Simulation summary

Experiment gives unstrained Nb2O5 (orthorhombic T-phase, Pbam) a band gap of 3.42 eV (powder, UV-vis spectroscopy). HSE06@PBE predicts that R-Nb2O5 (+0.5% uniaxial strain along [010]) has a theoretical lowest direct bandgap of 4.876 eV.
PBE0@PBE gives GaAlAs2 (P3m1, #156) a theoretical lowest direct bandgap of 2.116 eV.
In experiments on PbHfO3 (perovskite, Pbam), the band gap is 3.4 eV (optical measurement). DFT-HSE06 gives PbHfO3 (P4mm, #99) a theoretical lowest direct bandgap of 3.755 eV.
Measurements on TiO2 (P42/mnm) find a smallest direct gap of 3.2 eV (rutile). DFT-PBE gives rutile TiO2 (P4_2/mnm, #136) a theoretical lowest direct bandgap of 1.785 eV.
HSE06@PBE gives Pb2AsTaO6 (Amm2, #38) (on the lattice of Pb2SbTaO6) a theoretical lowest direct bandgap of 2.414 eV.
HSE06@PBE predicts that ZrSn2HfO8 (I-4, #82) has a theoretical lowest direct bandgap of 4.611 eV.
DFT-HSE06 predicts that Te2Ta2O9 (Fdd2, #43) (on the lattice of Te2V2O9) has a theoretical lowest direct bandgap of 4.321 eV.
HSE06@PBE gives CaC2-III (C2/m) a theoretical lowest direct bandgap of 4.160 eV.